Simulation summary

LuYGa2O6 [Imm2]
functional: MACE-MPA-0 (machine-learned potential)
lowest Γ-point phonon frequency excluding acoustic modes (imaginary reported as negative): -88.75 cm-1

titanium carbide [P6_3/mmc], (10-10) in-plane biaxial strain of +2%
functional: PET-OMat-S (machine-learned potential)
atomic volume: 12 Å3/atom
lab value: unstrained TiC (Fm-3m): volume = 10.13 Å³/atom (diffraction)